Simulation summary

At the r2SCAN+D4 level, Ag3BiS3 in No. 2 shows a density of 6.85 g/cm³.
At the PBE level, EuIr2Si2 in No. 139 shows a bulk modulus of 140 GPa.
According to PBE, CoSn(BO3)2 in R-3 has a largest atomic moment of 2.54 μB, a magnetisation of 0.00 T and a lead of parallel spins over the best other order of -1 meV per magnetic atom. As measured, it has a saturation moment per atom of 0.213 μB (powder, in a saturating field, 1.8 K, saturation magnetization in fields up to 14 T).
According to r2SCAN, Br2ClV in No. 70 has a density of 3.72 g/cm³, an energy above competing phases of -21 meV/atom and a cohesive energy of 3.49 eV/atom.